First-principles data

compound	space group	case	method	remark	VBM depth below vacuum [eV]	experiment
h-WO₃	P6/mmm, No. 191	(112̄0) surface plane, 12.3 Å film	HSEsol	-	7.62	-
SnGeSeTe	Pmc21	sheet, 2 layers	rev-vdW-DF2	doubtful	4.44	-
hexagonal La₂O₂S	P3̄m1, No. 164	(112̄0) surface plane, 10.2 Å film	optB86b-vdW	-	4.33	-
GaScMgO₄	R3m, No. 160	(112̄0) surface plane, 4.9 Å film	r2SCAN meta-GGA	-	5.79	-
Au₄N₃F₃	C2, No. 5	(100) surface plane, 13.4 Å film	r2SCAN meta-GGA	-	5.96	-
LiAlO2	P41212	(001) surface, 9.4 Å film	HSE06@PBE	-	7.67	-
cassiterite (SnO₂)	-	(100) surface plane, 12.1 Å film	PBE+D3(BJ)	-	8.07	SnO2 (rutile, P42/mnm): ionisation energy 8.5 eV
GeSi3	R3m	(11-20) surface, 7.8 Å film, hydrogen-capped	r2SCAN meta-GGA	-	4.80	-
ordered Hg₀.₄Zn₀.₆S	-	thin (112̄0)-oriented layer, about 8 Å thick (on the ordered crystal's own axes), with Te for the outermost S	r²SCAN+rVV10	-	5.76	-
ordered GeTe₀.₅Se₀.₅	-	two-dimensional structure	HSE06 hybrid DFT	-	4.52	-
Ga2SeS	-	sheet	DFT (PBEsol)	doubtful	5.59	-
SnHfO₄	-	thin (010)-oriented layer, about 7 Å thick ({100} on the underlying tetragonal axes)	PW91	-	7.75	-